Calculated properties

At the r2SCAN+D3(BJ) level, C9H5N in P-1 (at 1 GPa) shows a lattice parameter a of 3.631 angstrom, a lattice parameter b of 8.556 angstrom, a cell parameter along the c axis of 10.07 angstrom, a crystallographic density Dx of 1.407 g/cm³, a ⟨dNN⟩ of 1.147 angstrom and a d_min(N–first shell) of 1.335 angstrom.
According to r²SCAN, Cu2GeO3 in Cc has a cell volume per atom of 12.4 A^3/atom.
At the r²SCAN level, the copper cadmium indium sulfide CuCd2InS4 in Cm shows a formation energy of -0.69 eV per atom.
At the r²SCAN level, rhombohedral perovskite LaCoO3 (+1% biaxial strain in the (0001) plane) shows a cell volume per atom of 11.2 A^3/atom. When unstrained LaCoO3 (Pm-3m) is measured, the volume is 11.15 Å³/atom (diffraction).
According to LDA, Ag4SiGeS6 in Cm (at 8 GPa) has a harmonic average of the effective mass of holes over crystal directions of 0.790 m0.
According to r²SCAN, Ga3AlSb4 in Cm has a harmonic average of the effective mass of holes over crystal directions of 0.102 m0.
According to HSE06, MgMnTeO6 in P312 (at 6 GPa) (remark: not the ground state) has a maximum atom-resolved spin moment of 2.883 μ_B.
At the PBEsol level, anatase-type SnO2 in I41/amd (on the lattice of ZrO2) shows a static dielectric constant κ of 10.1. Experiment gives unstrained SnO2 (P42/mnm) a static permittivity of 9 (ceramic).
At the r²SCAN level, Li7Sn in P-1 shows a cell volume per atom of 19.0 A^3/atom.
At the r2SCAN+D3(BJ) level, Sb3S3O2 in I4/mmm (-4.5% biaxial strain in the (001) plane) shows an average of the two in-plane principal stresses (tension taken as positive) of -11.62 GPa.
At the PBEsol level, Nb5Ga2C3 in R-3m shows a cell volume per atom of 13.5 A^3/atom.
At the r²SCAN level, Ru2RhNi2Ga5 intermetallic in R-3m (+1% uniaxial strain along [0001], other dimensions held) shows a reflectance at 589 nm of 48.04 %, a n at 589 nm of 2.727, an imaginary part of the refractive index at 589 nm of 2.665, a n at 193 nm of 2.508 and an imaginary part of the refractive index at 193 nm of 2.214.
At the PBEsol level, LiIn2AsS2 in I-4m2 shows a bulk modulus B of 43 GPa.
According to r²SCAN, Ru4SiGe in Pmn21 has a DOS near EF (about ±0.4 eV) of 0.784 states/eV per atom.
At the mBEEF level, wolframite InTaO4 shows an average electron effective mass of 1.03 m0.
At the r²SCAN level, the titanium tantalum oxide TiTaO4 in I-4m2 (+1.6% biaxial strain in the (001) plane) shows a lattice parameter a of 3.973 angstrom, a cell parameter along the c axis of 9.648 angstrom, a crystallographic density Dx of 6.385 g/cm³, a ⟨dNN⟩ of 1.998 angstrom, a d_min(Ta–first shell) of 1.973 angstrom and a first-shell Ta bond distance (max.) of 2.018 angstrom.
According to mBEEF, Sn3Pb3C4Ge2 in P3m1 (at 1 GPa) has a theoretical bandgap energy of 0.00 eV.
According to r²SCAN, the iron bismuth oxide FeBiO4 in I41/a (at 1.5 GPa) has a DOS near EF (about ±0.4 eV) of 0.246 states/eV per atom, an electron spin polarization in an energy window around EF of 60.92 % and a maximum atom-resolved spin moment of 2.710 μ_B.
At the r²SCAN level, Ag3CuRu2 in Amm2 (+1.5% biaxial strain in the (001) plane) shows a magnetic moment of 0.66 μB per atom.
According to HSE06, MoNi3 intermetallic in Pmmn (+0.8% biaxial strain in the (001) plane) has a cell volume per atom of 11.5 A^3/atom. Experimentally, unstrained MoNi3 (Pmmn) has a volume of 11.90 Å³/atom (diffraction).
According to MEAM (force field), Co3Ni intermetallic in P-6m2 (-0.5% biaxial strain in the (0001) plane) has a cell volume per atom of 11.0 A^3/atom.
At the r²SCAN level, Nb4Al3 intermetallic in I4/mmm shows a cell volume per atom of 17.4 A^3/atom.
According to HSE06, PtSn4 intermetallic in Ccce (+0.75% shear strain between [010] and [001]) has a theoretical bandgap energy of 0.00 eV. In experiments on unstrained PtSn4 (orthorhombic PtSn4 type, Ccce), the band gap is 0 eV (metallic, no gap).
According to HISS+SOC, 2H-TaS2 (remark: doubtful: it includes the strain energy of another functional's geometry) has an energy per atom referenced to the P42/mnm structure of -195.9 meV/atom.
At the MACE-MPA-0 (machine-learned potential) level, D022 VPt3 in I4/mmm (+1.5% biaxial strain in the (100) plane) shows a ΔE vs. the undeformed cell of 6.341 meV/atom and an average of the two in-plane principal stresses (tension taken as positive) of 4.341 GPa.
At the r²SCAN level, CoNi5In2 intermetallic in I4/mmm shows a cell volume per atom of 12.8 A^3/atom.
According to PET-OMat-S (machine-learned potential), the zinc cadmium telluride ZnCdTe2 in P-4m2 (+3% uniaxial strain along [110]) has a cell volume per atom of 33.1 A^3/atom.
At the PBEsol level, C40 TiSi2 (at 1.5 GPa) shows a DOS near EF (about ±0.2 eV) of 0.395 states/eV per atom.
At the HSE06 level, TaFe4Zn intermetallic in F-43m shows a magnetic moment of 1.60 μB per atom.
According to r²SCAN, CuC2N3 in Pnma (+1% biaxial strain in the (001) plane) has a lattice parameter a of 15.51 angstrom, a lattice parameter b of 3.513 angstrom, a cell parameter along the c axis of 6.026 angstrom, a crystallographic density Dx of 2.621 g/cm³, a ⟨dNN⟩ of 1.296 angstrom and a d_min(Cu–first shell) of 1.807 angstrom.
At the PET-MAD-S 1.6 (machine-learned potential) level, Al3BNAs3 in Cm shows a lowest q = 0 optical phonon frequency ν_opt (minus sign if imaginary) of 90.02 cm^-1.
At the mBEEF level, Cd3HgSe4 in Pmm2 shows a formation energy of -0.57 eV per atom.